DFT results

compound  symmetry  case  theory  mean atomic volume [Å³/atom]  expt.
LiPdZnIn  F-43m  -  r²SCAN  15.7  -
Th3Ir  I-42m  -  r²SCAN  27.5  -
BaMgS$_4$  P4/nbm, no. 125  -  r²SCAN  22.1  -
Sc$_2$Br$_3$Cl$_3$  P31m, no. 157  -  r²SCAN+D4  28.6  -
Au2Be2Si  I4/mmm  -  r²SCAN  14.2  -
calcium peroxide (CaO$_2$)  I4/mmm, no. 139  -  HSE06  12.2  -
YCu$_2$ScTe$_4$  P2/m, no. 10  -  HSE06  28.3  -
Li$_2$InGaO$_4$  I$\bar{4}$, no. 82  -  HSE06  11.8  -
Ti2CuBe16  R3m  -  r²SCAN  9.0  -
RbCa(CO3)F  P-6m2  -  r²SCAN  15.0  RbCa(CO3)F (P-62m): volume 15.51 Å³/atom (293 K, diffraction)
IrCuBe$_2$  Fm$\bar{3}$m, no. 225  -  r²SCAN  10.2  -
CaPt$_2$Ga$_2$  I4/mmm, no. 139  -  PBEsol  18.7  -
YbAg$_5$  F$\bar{4}$3m, no. 216  -  r²SCAN  19.7  -
SrThNb$_2$O$_8$  C2, no. 5  -  r²SCAN  13.7  -
TcPtB  P$\bar{3}$m1, no. 164  -  PBEsol  11.8  -
KNbB$_2$O$_6$  Pmn2$_1$, no. 31  spin-unpolarized  r²SCAN+rVV10  13.2  -
alpha-iron(III) fluoride  -  -  r²SCAN+U  12.8  volume 12.98 Å³/atom (diffraction)
Ca$_4$BN$_3$H$_2$  R$\bar{3}$m, no. 166  -  r²SCAN  15.7  -
NbS$_2$Cl$_2$  P$\bar{1}$, no. 2  -  r²SCAN+rVV10  22.0  NbS2Cl2 (C2/m): volume 21.75 Å³/atom (diffraction)
LiMgPdSi  F$\bar{4}$3m, no. 216  -  r²SCAN  14.3  -
K$_2$Zn$_6$O$_7$  C2/m, no. 12  -  r²SCAN  14.0  K2Zn6O7 (P42nm): volume 13.20 Å³/atom (diffraction)
Y$_3$Pt$_2$Ge$_2$Sb  Cmcm, no. 63  -  r²SCAN  21.6  -
cesium auride oxide (Cs$_3$AuO)  P6$_3$/mmc, no. 194  -  r²SCAN  37.8  volume 37.49 Å³/atom (diffraction)
La$_2$AsO$_4$(N$_3$)  P$\bar{1}$, no. 2  -  r²SCAN+rVV10  16.9  -
lanthanum monohydride (LaH)  R$\bar{3}$m, no. 166  -  r²SCAN+rVV10  22.4  -
BaZnSb$_2$  I4/mmm, no. 139  -  r²SCAN+rVV10  29.7  -
KClF$_2$  R$\bar{3}$m, no. 166  -  HSE06  18.6  -
BaZnIn$_3$  I4mm, no. 107  -  r²SCAN  27.4  -
La$_3$PbC  Pm$\bar{3}$m, no. 221  -  r²SCAN  28.9  -
La$_2$RhSn$_4$  Amm2, no. 38  -  r²SCAN+rVV10  26.7  -
KGeBrF$_2$  P2$_1$/m, no. 11  -  r²SCAN+rVV10  23.2  -
NbVO$_5$  Pna2$_1$, no. 33  -  HSE06  16.3  -